At the r²SCAN level, monoclinic LaTaO4 (P21/c) (at 300 K) shows a lattice heat conductivity of 2.8 W/m·K, a lattice thermal conductivity κ_pure of isotopically pure material of 2.8 W/m·K, a lattice thermal conductivity at a crystallite size of 100 nm of 2.4 W/m·K, a phononic thermal diffusivity of 1.2 mm²/s, a constant-volume volumetric heat capacity ρc_v of 2.39 MJ/(m³ K) and a heat-capacity-weighted anharmonic linewidth (% of frequency) of 2.8.

According to r²SCAN, KOH·H2O (P21/c, monoclinic) has an αe of 3.52, an electron-polaron binding energy Eb of 190 meV, an electron polaron effective mass of 1.1 m0, a Fröhlich α (holes) of 12.0 and a mean polar LO phonon energy of 51 meV.

According to r²SCAN+rVV10, Ba5SrS6 (C2/m) (at 600 K) has a cubic anharmonic force as a percentage of the harmonic force at classical thermal displacements of 27 and a Γ_4ph as a percentage of Γ_total for heat-carrying phonons of 11.

At the PBEsol + SOC level, La5Sb3Br (P63/mcm) shows an electron-phonon resistivity at 300 K of 60.0 μΩ cm.

According to r²SCAN, BaBi6O4(PO4)4 (P-1) (at 300 K) has a phonon frequency at 50% of cumulative κ_lat (grain size 100 nm) of 46 1/cm and a phonon frequency at 90% of cumulative κ_lat (grain size 100 nm) of 359 1/cm.

In the lab, Ca3Ti2O7 (Cmc21) shows a static permittivity of 55 (ceramic, 298 K, at 1 MHz). According to r²SCAN, layered perovskite Ca3Ti2O7 has a low-frequency dielectric constant of 72.0.

At the r²SCAN+rVV10 and r²SCAN level, S1 Se1 Si1 (C2/m, monoclinic) shows a mean polar LO phonon energy of 60 meV.

At the HSE06 + SOC level, As2 Se2 Te1 (C2/m, monoclinic) shows a thermoelectric power of the undoped crystal along its lowest-resistivity direction at 600 K of -684 uV/K, a thermoelectric power of the undoped crystal along its lowest-resistivity direction at 900 K of -485 uV/K, a zero-doping Seebeck coefficient at 600 K in the second most conductive principal direction of -364 uV/K, a zero-doping Seebeck coefficient at 900 K in the second most conductive principal direction of -298 uV/K, an intrinsic thermopower along the third most conductive direction at 600 K of 575 uV/K and an intrinsic thermopower along the third most conductive direction at 900 K of 215 uV/K.

According to HSE06 + SOC, electrons in O5 S2 Ti2 Y2 (I4/mmm, tetragonal) has an absolute Seebeck coefficient S(T = 900 K) at doping level N = 1e+18 cm⁻³ of -667 uV/K, an absolute Seebeck coefficient S(T = 900 K) at doping level N = 1e+19 cm⁻³ of -469 uV/K, an absolute Seebeck coefficient S(T = 900 K) at doping level N = 1e+20 cm⁻³ of -271 uV/K and an absolute Seebeck coefficient S(T = 900 K) at doping level N = 1e+21 cm⁻³ of -87 uV/K.

At the r²SCAN level, Ge2 O12 Y5 (C2/m, monoclinic) (remark: In frozen waves, with the same functional and other k-points, the mode nearest to the one at 95 cm⁻¹ lies at 113, so that frequency is doubtful) shows a Δa/a (%) per 1% ΔV/V of 0.26, a percent change in lattice parameter b per 1% change in volume of 0.32 and a percentage change in lattice constant c for a volume change of 1% of 0.43.

At the r²SCAN level, C1 N1 S1 Tl1 (Pbcm, orthorhombic) shows a vibrational free energy at 50 K of 66 meV/atom, a vibrational free energy at 100 K of 59 meV/atom, a vibrational free energy at 200 K of 32 meV/atom, a vibrational free energy at 298 K of -3 meV/atom, a vibrational free energy at 600 K of -147 meV/atom and a vibrational free energy at 1000 K of -392 meV/atom.

According to r²SCAN+U, tavorite LiNi(SO4)F (at 300 K) has a lattice thermal conductivity along the a axis within a single 100 nm grain of 2.6 W/m·K, a b-axis lattice thermal conductivity of a single 100 nm grain of 2.8 W/m·K and an intragrain lattice thermal conductivity along c for a grain size of 100 nm of 2.4 W/m·K.

When Ge1 Rh1 (Pnma) is measured, the superconducting temperature is 0.96 K. At the r²SCAN level, Ge1 Rh1 (Pnma, orthorhombic) shows a λe-ph of 0.63, a relative contribution of the three lowest phonon branches to λ of 53 %, a Tc of 2.1 K, an anisotropic Tc of 2.6 K, a Tc (McMillan) of 2.5 K and a superconducting transition temperature from the Allen–Dynes formula of 2.6 K.

At the r²SCAN level, B3 Nb2 (Cmcm, orthorhombic) (at 600 K) shows a 50% quantile of the κL-weighted phonon frequency distribution of 143 1/cm and a 90% quantile of the κL-weighted phonon frequency distribution of 212 1/cm.

At the r²SCAN + SOC level, holes in α-Bi2O3 (P21/c) shows an absolute Seebeck coefficient S(T = 300 K) at doping level N = 1e+18 cm⁻³ of 584 uV/K, an absolute Seebeck coefficient S(T = 300 K) at doping level N = 1e+19 cm⁻³ of 386 uV/K, an absolute Seebeck coefficient S(T = 300 K) at doping level N = 1e+20 cm⁻³ of 197 uV/K and an absolute Seebeck coefficient S(T = 300 K) at doping level N = 1e+21 cm⁻³ of 72 uV/K.

At the r²SCAN level, As1 Be1 P1 Si1 (Cc, monoclinic) shows a maximum longitudinal piezoelectric stress coefficient of 0.25 C/m2, a maximum longitudinal piezoelectric strain coefficient of 1.4 pC/N, a largest shear piezoelectric strain coefficient of 2.2 pC/N, a hydrostatic d coefficient magnitude of 0.4 pC/N, a maximum longitudinal piezoelectric voltage coefficient g33* of 15.0 mV m/N and a largest electromechanical coupling k_t² of 0.3 %.

According to r²SCAN, BaCaGaF7 (P2/c) (at 300 K) has a phonon thermal conductivity along the a axis of 1.4 W/m·K, a LTC along the b-axis of 1.3 W/m·K and a κ_lat (c axis) of 1.1 W/m·K.

According to HSE06, Ge1 O6 Te1 Zn1 (P312, trigonal) has an electronic dielectric constant of 3.71, a refraction index of 1.93, a double refraction of 0.155, a reflectivity below the band gap of 0.100 and an electronic polarizability αe of 11.0 Å³ per formula unit.

At the HSE06 + SOC level, holes in Ag2 Si1 Te4 Zn1 (I-42m, tetragonal) shows a peak thermoelectric power factor per relaxation time at 300 K of 8.8 ×10¹⁰ W/(m K² s), a peak thermoelectric power factor per relaxation time at 600 K of 27 ×10¹⁰ W/(m K² s) and a peak thermoelectric power factor per relaxation time at 900 K of 46 ×10¹⁰ W/(m K² s).

At the r²SCAN level, B4 Cu1 O10 Sc2 (P21/c, monoclinic) (remark: without LO-TO splitting) shows a maximum zone-center phonon frequency (no LO-TO splitting) of 1114 1/cm.

According to r²SCAN, Ba3CaSi2 (Ibam) (at 300 K) has a 50% quantile of the κL-weighted phonon frequency distribution of 33 1/cm and a 90% quantile of the κL-weighted phonon frequency distribution of 139 1/cm.

According to HSE06 + SOC, holes in As2 Ca2 Sr1 (P-3m1, trigonal) has an absolute Seebeck coefficient S(T = 600 K) at doping level N = 1e+18 cm⁻³ of 604 uV/K, an absolute Seebeck coefficient S(T = 600 K) at doping level N = 1e+19 cm⁻³ of 407 uV/K, an absolute Seebeck coefficient S(T = 600 K) at doping level N = 1e+20 cm⁻³ of 220 uV/K and an absolute Seebeck coefficient S(T = 600 K) at doping level N = 1e+21 cm⁻³ of 93 uV/K.

According to r²SCAN + SOC, S1 Se1 (C2, monoclinic) has an undoped electrical conductivity over relaxation time along the best-conducting direction at 900 K of 0.0016 ×10¹⁸ per Ω m s, an undoped electrical conductivity normalised by relaxation time τ (second principal axis, 900 K) of 0.00070 ×10¹⁸ per Ω m s and an undoped electrical conductivity over relaxation time along the third principal axis at 900 K of 0.00038 ×10¹⁸ per Ω m s.

According to r²SCAN, C1 Ga1 V2 (P63/mmc, hexagonal) has an average linear CTE at 100 K of 3.5 10⁻⁶/K, an average linear CTE at 200 K of 6.2 10⁻⁶/K, an average linear CTE at 300 K of 7.5 10⁻⁶/K, an average linear CTE at 400 K of 8.1 10⁻⁶/K, an average linear CTE at 500 K of 8.5 10⁻⁶/K and an average linear CTE at 700 K of 8.9 10⁻⁶/K.